Task: estimate the PET-MAD-S 1.6+D3(BJ) (machine-learned potential) result for SnCaF4 (P4/mmm).
Answer: mean atomic volume 14.7 Å^3/atom

Q: What does r2SCAN+SOC give for NbZr₂C₂ (C2/c)?
A: The mean atomic volume is 14.9 Å^3/atom.

Task: estimate the DFT-PBEsol result for InCu₄Ca (F4̄3m).
Answer: mean atomic volume 15.1 Å^3/atom

Q: What does WC give for BaLiAs (P6₃/mmc)?
A: The mean atomic volume is 26.7 Å^3/atom.

Q: What does DFT-PBEsol give for In₂NiAgAu₂ (C2)?
A: The mean atomic volume is 17.8 Å^3/atom.

Q: What does DFT (r2SCAN) give for Sn₃NiBa (I4mm) (biaxial ε∥ = -2%, (001) plane)?
A: The mean atomic volume is 25.0 Å^3/atom.

Q: What does BEEF-vdW give for W₄Nb₂TaAg (C2/m)?
A: The mean atomic volume is 17.1 Å^3/atom.

Q: What does hybrid DFT (HSE06) give for NbTaHfC₂ (Imm2) (biaxial ε∥ = -2%, (001) plane)?
A: The mean atomic volume is 13.3 Å^3/atom.

Task: estimate the EAM (force field) result for CuCo₂Ti₃ (P3̄m1).
Answer: mean atomic volume 14.3 Å^3/atom

Q: What does DFT (LDA) give for AlIn₂BAs₄ (Amm2) (biaxial ε∥ = +2.25%, (001) plane)?
A: The mean atomic volume is 22.7 Å^3/atom.

Task: estimate the DFT-PBEsol result for Pb₂MgGe₂S₅ (R3m).
Answer: mean atomic volume 21.4 Å^3/atom

Q: What does r2SCAN+D3(BJ) give for Ti3S2Se4 (P3m1)?
A: The mean atomic volume is 20.9 Å^3/atom.

Q: What does optB86b-vdW give for Ba4Te3S (Pm-3m)?
A: The mean atomic volume is 40.3 Å^3/atom.

Q: What does MACE-MPA-0 (machine-learned potential) give for GaHf₂N (R3m) (under an applied pressure of 5 GPa)?
A: The mean atomic volume is 15.1 Å^3/atom.

Task: estimate the WC result for Na3AuO (Pm-3m) (+2% biaxial strain in the (001) plane).
Answer: mean atomic volume 19.3 Å^3/atom

Task: estimate the DFT (LDA) result for InSc₂N₃ (Pmmm).
Answer: mean atomic volume 11.3 Å^3/atom

Task: estimate the DFT (r2SCAN) result for In₂Pd₄YCa (P6̄m2).
Answer: mean atomic volume 20.4 Å^3/atom

Q: What does hybrid DFT (HSE06) give for Mo₅Ti (Cmmm)?
A: The mean atomic volume is 15.4 Å^3/atom.

Q: What does WC give for famatinite-type In3GaAs4 (I-42m)?
A: The mean atomic volume is 27.3 Å^3/atom.

Task: estimate the DFT (r2SCAN) result for In₂AlMgSr₂ (Cm) (uniaxial strain ε = +1.5% along [010]).
Answer: mean atomic volume 29.1 Å^3/atom

Task: estimate the DFT (r2SCAN) result for RuIr₂ (Immm).
Answer: mean atomic volume 14.0 Å^3/atom

Q: What does PET-MAD-S 1.6 (machine-learned potential) give for ZnLiRbS₂ (C2/c)?
A: The mean atomic volume is 22.4 Å^3/atom.

When Sn2S3 (Pnma) is measured, the volume is 23.28 Å³/atom (diffraction).
Q: What does r2SCAN+rVV10 give for tin sesquisulfide (P3̄m1)?
A: The mean atomic volume is 23.2 Å^3/atom.

Task: estimate the DFT (r2SCAN) result for AlRu₂Si₂ (P3̄m1).
Answer: mean atomic volume 14.3 Å^3/atom

Q: What does HSE12 give for GaTa (Cmcm)?
A: The mean atomic volume is 16.2 Å^3/atom.

Q: What does AM05 give for Zr2Ir (I4/mmm)?
A: The mean atomic volume is 18.7 Å^3/atom.

Q: What does MACE-MPA-0 (machine-learned potential) give for Cd₂YSbO₆ (R3)?
A: The mean atomic volume is 13.6 Å^3/atom.

Task: estimate the DFT-PBEsol result for Mg3Zn2Se2Te3 (Imm2).
Answer: mean atomic volume 28.4 Å^3/atom

Task: estimate the r2SCAN+SOC result for Cs3Ag2Cl2Br3 (I4/mmm) (+1% uniaxial strain along [110]).
Answer: mean atomic volume 37.6 Å^3/atom

Task: estimate the r2SCAN+rVV10 result for W₂NbTa₃ (P4/mmm).
Answer: mean atomic volume 17.1 Å^3/atom

Q: What does DFT-PBEsol give for Mg₄SSe₂Te (P4̄m2) (uniaxial strain ε = +0.8% along [110])?
A: The mean atomic volume is 26.8 Å^3/atom.

Task: estimate the DFT (LDA) result for V₂ZrS₄Se₂ (P3̄m1) (biaxial ε∥ = -2.25%, (0001) plane) (remark: doubtful).
Answer: mean atomic volume 17.6 Å^3/atom